{"compound": "lithium fluoroborate (LiBF4)", "space_group": "P-42m, #111", "method": "HSE06 hybrid DFT", "computed minimum direct band gap [eV]": 11.23}
{"compound": "TlCs2SbCl6", "space_group": "Fm-3m, #225", "method": "r2SCAN meta-GGA", "total magnetic moment per atom [μ_B/atom]": 0.00}
{"compound": "MnOF2", "space_group": "C2/c, #15", "method": "r²SCAN+U", "mean atomic volume [Å^3/atom]": 11.1}
{"compound": "Pb2IrBa5", "space_group": "Fmmm, #69", "method": "r2SCAN meta-GGA", "ΔEf [eV per atom]": -0.55}
{"compound": "RuCrMg2O6", "space_group": "R3, #146", "method": "r2SCAN meta-GGA", "mean atomic volume [Å^3/atom]": 10.2}
{"compound": "lanarkite (dilead oxide sulfate)", "method": "r2SCAN meta-GGA", "mean atomic volume [Å^3/atom]": 15.7, "expt.": "volume 15.61 Å³/atom (diffraction)"}
{"compound": "NiSiS", "space_group": "Pca21, #29", "method": "r2SCAN meta-GGA", "ΔEf [eV per atom]": -0.47}
{"compound": "MnFeCrO4", "space_group": "Imma", "method": "r²SCAN+U", "maximum local magnetic moment [μ_B]": 4.05, "net magnetization [T]": 0.46, "min(E_non-FM) − EFM [meV per magnetic atom]": -238, "expt.": "MnFeCrO4 (spinel, Fd-3m): saturation moment per atom 0.0357 μB (4 K)"}
{"compound": "AlBO3", "space_group": "C2/c", "method": "DFT (PBE)", "computed band gap [eV]": 6.19}
{"compound": "aluminum orthovanadate (AlVO4)", "space_group": "F-43m, #216", "method": "DFT (PBE)", "ΔEf [eV per atom]": -2.65}
{"compound": "FeNi3Cs4O8", "space_group": "Cm, #8", "method": "r²SCAN+U", "computed minimum direct band gap [eV]": 1.41}
{"compound": "tetragonal LaOCl", "space_group": "P4/nmm", "method": "HSE06 hybrid DFT", "computed minimum direct band gap [eV]": 5.61}
{"compound": "PbBaBr4", "space_group": "C2/c, #15", "method": "r²SCAN+rVV10", "mass per unit volume [g/cm3]": 5.04, "signed distance to the hull of all other phases (positive above) [meV/atom]": 36, "cohesive energy Ec [eV per atom]": 3.65}
{"compound": "NASICON-type Na3Fe2P3O12", "space_group": "C2/c, #15", "method": "r2SCAN meta-GGA", "ΔEf [eV per atom]": -2.27}
{"compound": "rubidium auride (RbAu)", "space_group": "Cmcm, #63", "method": "HSE06 hybrid DFT", "computed band gap [eV]": 0.27}
{"compound": "Al9Co2Eu", "space_group": "P6/mmm, #191", "method": "DFT (PBE)", "ΔEf [eV per atom]": -0.41}
{"compound": "KNiCl3", "space_group": "R-3", "method": "r2SCAN meta-GGA", "ΔEf [eV per atom]": -1.48}
{"compound": "GaCa3As3", "space_group": "Cmce, #64", "method": "r²SCAN+rVV10", "ΔEf [eV per atom]": -1.19}
{"compound": "ZrHfO2S2", "space_group": "P4mm, #99", "method": "G₀W₀@r²SCAN", "minimum direct gap from r²SCAN-based G₀W₀ [eV]": 2.01, "difference between the direct and fundamental band gaps (G0W0 from r2SCAN) [eV]": 0.00}
{"compound": "Ni4BP", "space_group": "P-6, #174", "method": "r2SCAN meta-GGA", "ΔEf [eV per atom]": -0.42}
{"compound": "beta-zirconium chloronitride", "method": "G₀W₀@r²SCAN", "computed difference between the direct and fundamental G0W0 band gaps without excitonic effects [eV]": 0.33}
{"compound": "KPO3", "space_group": "Pbcm", "method": "r2SCAN meta-GGA", "mean atomic volume [Å^3/atom]": 14.0, "expt.": "KPO3 (Pnma): volume 17.11 Å³/atom (diffraction)"}
{"compound": "Ba2IrH5", "space_group": "P4/nmm", "system": "gap: HSE06, wavelength: 589, thickness: 500", "method": "an independent-particle absorption spectrum (r²SCAN, shifted to HSE06's gap)", "computed absorption onset offset E_onset − Eg [eV]": 0.00, "polarization-dependent absorption edge shift [eV]": 0.02, "linear absorption coefficient at a wavelength of 589 nm [per μm]": 15.05, "maximum theoretical power conversion efficiency (PCE) of a solar absorber layer 500 nm thick [%]": 25.6, "RI at 589 nm": 2.25, "birefringence at a wavelength of 589 nm": 0.635}
{"compound": "WMnCsCl7", "space_group": "P42/mmc, #131", "method": "r²SCAN+rVV10", "maximal altermagnetic spin-splitting energy [eV]": 0.29, "average altermagnetic (AM) splitting of opposite-spin bands [eV]": 0.041, "energy by which the lowest altermagnetic ordering is favored over its best non-AM competitor [meV per magnetic atom]": 4.0}
{"compound": "lithium gadolinium double tungstate (LiGdW2O8)", "space_group": "I-4, #82", "method": "r²SCAN+U", "mass per unit volume [g/cm3]": 7.32, "signed distance to the hull of all other phases (positive above) [meV/atom]": 22}
{"compound": "MoK2F6", "space_group": "P-3m1, #164", "method": "r²SCAN+U", "remark": "the magnetic order is undecided", "maximum local magnetic moment [μ_B]": 1.11, "net magnetization [T]": 0.17, "min(E_non-FM) − EFM [meV per magnetic atom]": 0.0}
{"compound": "CoVO4", "space_group": "I41md", "method": "r²SCAN+U+rVV10", "computed band gap [eV]": 1.27}
{"compound": "Sb3O2ClF4", "space_group": "P-1", "method": "r²SCAN+rVV10", "mean atomic volume [Å^3/atom]": 17.5}
{"compound": "KInBr2", "space_group": "P4/mmm", "method": "r2SCAN meta-GGA", "mass per unit volume [g/cm3]": 3.60, "signed distance to the hull of all other phases (positive above) [meV/atom]": 22, "cohesive energy Ec [eV per atom]": 2.83}
{"compound": "PbSiO4", "space_group": "I41/amd, #141", "method": "r2SCAN meta-GGA", "bulk modulus [GPa]": 165}
{"compound": "TaHfAlO6", "space_group": "P-1, #2", "method": "DFT (PBE)", "total magnetic moment per atom [μ_B/atom]": 0.00}
{"compound": "CaIr2Be2", "space_group": "I4/mmm", "method": "r2SCAN meta-GGA", "total magnetic moment per atom [μ_B/atom]": 0.00}